We ran HSE06 on NbTmSr₂O₆ (Imm2, No. 44) and found that its double refraction at 193 nm calculated from HSE06 hybrid-functional bands is 0.028 and its n(193 nm, HSE06) is 2.51.
When PbRbIO₆ (P6₃22, No. 182) is calculated with HSE06, the formation energy from the elements is -0.70 eV/atom.
We ran r2SCAN on CaTiN2 (R-3m) and found that its formation energy from the elements is -1.60 eV/atom.
We ran a calculation of effective masses (r2SCAN on HSE06's structure, without spin-orbit coupling) on NbKSI₄ (C2, No. 5) and found that its energy separation to the next band at the valence band maximum is 0.27 eV.
We ran vdW-DF-cx on hcp Zn and found that its mean atomic volume is 14.3 Å³/atom. In the lab, it shows a volume of 15.21 Å³/atom (diffraction).
We ran r2SCAN on the (310) surface of Bi2SiO5 (Cmc21) and found that its ionization potential (IP) is 6.09 eV.
We ran r2SCAN on Zr₂GeAs₃ (P-4m2, No. 115) and found that its V_zz(As) is -17.27 10²¹ V/m², its η_Q(As) is 0.00, its ⁷⁵As NQR frequency is 64.9 MHz and its ⁷⁵As quadrupolar coupling constant C_Q is 129.8 MHz.
We ran Boltzmann equation in r2SCAN on Al2SiO5 (Pnnm) (temperature: 300) and found that its Tr(κ_L)/3 at 300 K from DFT (r2SCAN) and the Boltzmann transport equation is 11.72 W/(m K), its lattice thermal conductivity along the least conductive direction at 300 K (r2SCAN) is 7.91 W/(m K), its maximum-to-minimum directional phonon thermal conductivity ratio at 300 K from the r²SCAN functional is 1.8, its mean phonon Γ/ω (r2SCAN, 300 K) is 1.7 % and its r2SCAN BTE coherent share of κ_lat at 300 K is 6.89 %. Measurements on Al2SiO5 (Pnnm) find a thermal conductivity of 7.58 W/(m K) (andalusite, 293 K).
When ScInF6 (R-3) (temperature: 100) is calculated with r2SCAN, the max. principal κ_L (100 K, BTE, r2SCAN) is 14.83 W/(m K), the isotropic average of the lattice thermal conductivity tensor at 100 K without isotopic disorder (phonon Boltzmann equation, r2SCAN meta-GGA) is 11.23 W/(m K), the four-phonon (4ph) share of scattering among the phonons responsible for heat transport at 100 K from the Peierls–Boltzmann equation in r2SCAN is 6.6 %, the cutoff MFP giving half of the total lattice thermal conductivity at 100 K by the BTE with the r2SCAN meta-GGA is 49.0 nm, the lattice thermal conductivity κ_a at 100 K from r2SCAN BTE calculations is 9.43 W/(m K) and the r2SCAN lattice thermal conductivity κ_L in the b direction at 100 K from the phonon Boltzmann equation is 9.43 W/(m K).
We ran r2SCAN's bands fitted to HSE06's (with spin-orbit coupling) on Sn₄TeS₃ (Pm, No. 6) (temperature: 600, bands: hse06, carriers: electrons, doping: 19) and found that its bandgap of the input band structure (HSE06 with SOC) is 0.71 eV.
When the (20-1) face of UCa₂O₅ (P2₁/c, No. 14) is calculated with r2SCAN, the surface formation energy is 0.83 J m-2.
When Al₂MgGeN₄ (I-42m, No. 121) is calculated with PBEsol, with HSE06's band energies, the electron mobility weighted by the density-of-states effective mass to the power 3/2 is 260 cm2/V·s and the c-axis electron mobility is 340 cm2/V·s.
We ran r2SCAN on In₆IrBa (Immm, No. 71) and found that its formation energy from the elements is -0.37 eV/atom.
When the (10-10) face of 2H delafossite AlAgO₂ is calculated with r2SCAN, the ionization potential (IP) is 5.36 eV.
We ran perturbation theory (r2SCAN) on MgCu₂SiSe₄ (I-42m, No. 121) and found that its high-frequency dielectric constant used as input to AMSET is 7.2.
When SnAg₆Mg (P-6m2, No. 187) is calculated with r2SCAN+rVV10, the formation energy from the elements is -0.04 eV/atom.
We ran r2SCAN+rVV10 on Mg₄Ca₃SrSi₈O₂₄ (P2, No. 3) and found that its magnetization M is 0.00 Bohr magnetons per atom.
We ran HSE06 on ZrMgO₃ (R3c, No. 161) (temperature: 300) and found that its κ_L along c at 300 K (HSE06, phonon BTE) is 11.13 W/(m K).
When SmTaN2 (Pnma) is calculated with r2SCAN, the formation energy from the elements is -1.56 eV/atom.
When the (110) face of Ga₂MgO₄ (P4₁22, No. 91) is calculated with r2SCAN, the ionization potential (IP) is 6.61 eV.
When Pd₂K₃O₄ (Cmcm, No. 63) is calculated with Meep, on r2SCAN, the dense-line contrast of the mask is 97.5 % and the two-pitch best-focus delta of the mask is 7.3 nm.
When ErCs₃O₃ (C2/m, No. 12) is calculated with r2SCAN+rVV10, the formation energy from the elements is -2.20 eV/atom.
We ran r2SCAN+U, for one domain at 0 K on FeMnBiSrO₆ (R3, No. 146) and found that its magnitude of d_33 along [001] is 9.1 pC/N.
When NaOCN (R3m, No. 160) is calculated with r2SCAN, the formation energy from the elements is -1.05 eV/atom. In the lab, NaOCN (R3m) shows a formation enthalpy of -405 kJ/mol, or -1.05 eV/atom (298.15 K, critically evaluated thermochemical data).
When NaMn₃C₄O₁₂ (P-1, No. 2) (temperature: 300) is calculated with Boltzmann equation in r2SCAN+U, the mean phonon Γ/ω at 300 K (r2SCAN+U BTE) is 2.22 % and the proportion of κ_lat due to intermode phonon tunnelling at 300 K (Boltzmann transport, r²SCAN+U) is 12.27 %.
When TaPbS₂ (P-6m2, No. 187) is calculated with r2SCAN, the mean atomic volume is 20.9 Å³/atom.
We ran r2SCAN on the (010) surface of Sr2TmTaO6 (P21/c) and found that its surface formation energy is 1.36 J m-2.
When Mo₂MgO₄ (Fd-3m, No. 227) is calculated with r2SCAN, the highest magnetic moment on any atom is 1.46 μ_B, the saturation magnetisation μ_0M_s is 0.00 T and the energy advantage of parallel spin alignment over the best alternative arrangement is -474 meV per magnetic atom.
When Cu2CdGeTe4 (I-42m) (temperature: 300) is calculated with Boltzmann equation in r2SCAN+rVV10, the direction-averaged lattice thermal conductivity κ_L at 300 K from dispersion-corrected r2SCAN is 5.14 W/(m K), the lowest principal lattice thermal conductivity at 300 K from the phonon Boltzmann equation with r2SCAN force constants is 4.37 W/(m K), the max/min LTC anisotropy at 300 K (DFT-r2SCAN + BTE) is 1.27, the mean ratio of phonon line width to phonon frequency at 300 K (DFT-BTE, r2SCAN) is 1.67 % and the r2SCAN BTE coherent share of κ_lat at 300 K is 1.62 %.
We ran Meep, on r2SCAN on layered perovskite MoSr₂O₄ (I4/mmm, No. 139) and found that its dense-line contrast of the mask is 99.9 % and its two-pitch best-focus delta of the mask is 16.1 nm.
When Sc3SiS2 (Immm) is calculated with r2SCAN, the mass density is 3.36 g/cm³, the energy relative to competing phases is 9 meV/atom, the cohesive energy of the solid is 5.47 eV/atom and the density of states at the Fermi level is 0.29 per eV per atom.
When the (110) face of chalcopyrite CuBS₂ is calculated with r2SCAN, the surface formation energy is 0.36 J m-2.